{"formula": "Bi2Se3O10", "sg": "C2/c, No. 15", "case": "P_Se center (3-fold site), 1 in every 6 substituted", "xc": "PBEsol", "net spin moment of the cell [μB]": 1, "largest spin moment on one atom [μB]": 0.184}
{"formula": "(110)-oriented AlRu4Ti5 surface", "sg": "P4/mmm, No. 123", "case": "t_film = 4.3 Å", "xc": "HSE06", "theoretical band gap [eV]": 0.0}
{"formula": "PdSnS", "sg": "Pca21", "case": "(010) surface, 12.2 Å film", "xc": "PBEsol", "theoretical band gap [eV]": 0.0}
{"formula": "Al4Ni3Pt", "sg": "I4/mmm, No. 139", "case": "neutral V_Pt center, pure-element reservoirs, 32-atom supercell", "xc": "HSE06", "remark": "doubtful: it includes the strain energy of another functional's geometry", "formation energy [eV]": 2.4}
{"formula": "CaSnO3", "case": "(110) film, about 12 Å thick (on the ordered crystal's own axes), with Pb for the outermost Ca", "xc": "HSE06", "theoretical band gap [eV]": 3.3}
{"formula": "MnCrSe4", "case": "2D sheet", "xc": "r2SCAN+rVV10", "work function [eV]": 5.9}
{"formula": "zinc silicate (Zn2SiO4)", "sg": "I-42m, No. 121", "case": "(100) surface, t_film = 7.1 Å", "xc": "PBEsol", "electron affinity [eV]": 5.1}
{"formula": "SnPb4S5", "sg": "C2/m, No. 12", "case": "neutral Cu_i center, pure-element reservoirs, 30-atom supercell", "xc": "LAK", "remark": "doubtful: it includes the strain energy of another functional's geometry", "formation energy [eV]": 2.2}
{"formula": "6R-TaS2", "sg": "R3m", "case": "Te substituting for Ta (site 2 of 2), 1 in 8", "xc": "optB86b-vdW", "density of states within about 0.4 eV of the Fermi level [states/eV per atom]": 0.443}
{"formula": "Pd2GeO6", "sg": "C2/m, No. 12", "case": "2D sheet, 2-layer", "xc": "r2SCAN+D3(BJ)", "electron affinity [eV]": 6.5}
{"formula": "SC16 gallium arsenide", "sg": "Pa-3, No. 205", "case": "Ge_Ga center, 6.25% Ge-doped", "xc": "PBEsol", "remark": "doubtful: the k-mesh, or the interpolation on it, may be too coarse", "net spin moment of the cell [μB]": 0.402, "largest spin moment on one atom [μB]": 0.031}
{"formula": "Pt2La3Si4", "sg": "C2/m, No. 12", "xc": "vdW-DF-cx", "density of states within about 0.2 eV of the Fermi level [states/eV per atom]": 0.588}
{"formula": "LaH2I", "sg": "P-3m1, No. 164", "case": "2D sheet, 1 ML", "xc": "MS-PBEl", "electron effective mass [electron masses]": 1.35}
{"formula": "Ti2Hf5C7", "sg": "C2/m, No. 12", "case": "N_C center (site 2 of 4), 1 in every 21 substituted", "xc": "SG4", "density of states within about 0.4 eV of the Fermi level [states/eV per atom]": 0.147}
{"formula": "MoZr2Si2", "sg": "P4/mbm, No. 127", "case": "neutral V_Mo center, 30-atom host supercell", "xc": "r2SCAN", "mean outward shift of the defect site's first shell of neighbours [Å]": 0.047, "largest shift of a host atom [Å]": 0.079}
{"formula": "(001)-oriented B1 chromium nitride surface", "case": "t_film = 6.1 Å", "xc": "HSE03", "remark": "not the ground state", "largest spin moment on one atom [μB]": 2.924}
{"formula": "hexagonal SnTi3", "case": "Ga_Sn center, 1 in every 6 substituted", "xc": "vdW-DF2", "substitution energy [eV]": -0.2}
{"formula": "Ba2BiTaO6", "sg": "R-3", "case": "Li substituting for Bi, 1 in 4", "expt.": "Ba2BiTaO6 (R-3): band gap = 3.2 eV (film, 40 nm, optical absorption)", "xc": "HSE06", "theoretical widest gap near the Fermi level [eV]": 2.940, "theoretical gap between filled and empty levels [eV]": 0.000}
{"formula": "tetragonal perovskite TiSnO3", "xc": "rVV10", "lattice constant a [Å]": 3.841, "lattice constant c [Å]": 4.641}
{"formula": "Ag2Cu2Pd7Ni", "sg": "P1, No. 1", "xc": "PBEsol", "mean distance from Ni to its 12 nearest neighbours [Å]": 2.680}
{"formula": "Ti3GaCN", "sg": "P-3m1", "case": "Ge substituting for Ga, 1 in 8", "xc": "HISS", "density of states within about 0.4 eV of the Fermi level [states/eV per atom]": 0.300}
{"formula": "Ga2ZnRhSc4", "sg": "R-3m, No. 166", "case": "neutral Zn_Ga center, pure-element reservoirs, 32-atom supercell", "xc": "PBEsol", "formation energy [eV]": 0.5}
{"formula": "ZnAcAsO", "sg": "P4/nmm, No. 129", "xc": "PBEsol", "lowest optical phonon at the zone centre (negative if imaginary) [cm⁻¹]": 58.14}
{"formula": "Mo3WS2Se6", "sg": "Pm, No. 6", "case": "neutral V_Se center (site 2 of 6), pure-element reservoirs, 24-atom supercell", "xc": "PET-OMat-S (machine-learned potential)", "remark": "doubtful: it includes the strain energy of another functional's geometry", "formation energy [eV]": 2.7}
{"formula": "TiIrPdCu", "sg": "F-43m", "case": "(110) surface, 6.4 Å film", "xc": "r2SCAN", "theoretical band gap [eV]": 0.0}
{"formula": "AlCuPtTi", "sg": "F-43m, No. 216", "xc": "PBEsol", "density of states within about 0.4 eV of the Fermi level [states/eV per atom]": 0.434}
{"formula": "(111)-oriented Sc6Si2C surface", "sg": "Fm-3m, No. 225", "case": "t_film = 15.0 Å", "xc": "HSE06", "theoretical band gap [eV]": 0.0}
{"formula": "HgZn2Se2Te", "sg": "P3m1", "xc": "r2SCAN+rVV10", "hole mass (harmonic mean over directions) [m_e]": 0.139}
{"formula": "Cs2NbSeCl5", "sg": "I4mm", "case": "(100) surface, 14.6 Å film", "xc": "PBEsol", "surface energy [J/m²]": 0.1}
{"formula": "(001)-oriented ZnCu4Ni4 surface", "sg": "I4/mmm, No. 139", "case": "t_film = 3.6 Å", "xc": "HSE06", "density of states within about 0.2 eV of the Fermi level [states/eV per atom]": 0.482}
{"formula": "(11-20)-oriented Cd2Mg2S3Te surface", "sg": "P3m1, No. 156", "case": "t_film = 6.3 Å", "xc": "HSE06", "mean distance to the nearest neighbour [Å]": 2.477, "distance between the film's outermost nuclei [Å]": 5.170, "shortest distance between two atoms [Å]": 2.355}
{"formula": "Pd5Ni7Ti2Sc2", "sg": "I-42m, No. 121", "xc": "r2SCAN", "formation energy [eV per atom]": -0.5}